Computed values

Task: estimate the r2SCAN meta-GGA result for Zn2As2O7 (zinc pyroarsenate) [P-1].
Answer: computed smallest direct gap 3.021 eV

Q: What does HSE06 hybrid DFT give for HgMgSeTe [Pmn21]?
A: The computed smallest direct gap is 1.135 eV and the hole mass (harmonic mean over directions) is 0.417 m_e.

Task: estimate the evGW@r2SCAN result for Pb2ZrSnO6 [Pmm2] ((001) biaxial strain, ε∥ = +2%, ε⊥ = 0).
Answer: computed smallest direct gap 4.044 eV

Task: estimate the r2SCAN meta-GGA result for LiIn2Se3I [Cm].
Answer: computed smallest direct gap 1.747 eV

Task: estimate the PBEsol+U result for TiVO3 [R3c].
Answer: computed smallest direct gap 1.244 eV

Task: estimate the DFT-LDA result for MgV2O6 (magnesium metavanadate) [C2/m].
Answer: computed smallest direct gap 2.627 eV

Q: What does HSE06 hybrid DFT give for CrVO4-type gallium orthophosphate (in the unit cell of AlPO4)?
A: The computed smallest direct gap is 6.062 eV.
In the lab, unstrained GaPO4 (P3121) shows a band gap of 7.1 eV.

Q: What does GW (G0W0 from PBEsol) give for ordered Sn0.5Si0.5O2 [Cmmm]?
A: The computed smallest direct gap is 4.168 eV.

Q: What does HSE06 hybrid DFT give for SbI3 (antimony(III) iodide) [C2/m] (in the unit cell of RuI3)?
A: The computed smallest direct gap is 1.895 eV.
Experiment gives unstrained SbI3 (R-3) a band gap of 2.3 eV.

Q: What does HSE06+D3 give for SnS2 (tin(IV) sulfide) [P21/c]?
A: The computed smallest direct gap is 3.054 eV and the hole mass (harmonic mean over directions) is 0.799 m_e.
In the lab, SnS2 (CdI2 type, P-3m1) shows a smallest direct gap of 2.88 eV (single crystal, forbidden direct transitions, optical absorption).

Task: estimate the HSE12s result for Al2PSb [P3m1].
Answer: computed smallest direct gap 0.883 eV

Task: estimate the DD-r2SCANH result for PbZnTe2 [R3m] (+2% biaxial strain parallel to (0001)).
Answer: computed smallest direct gap 1.283 eV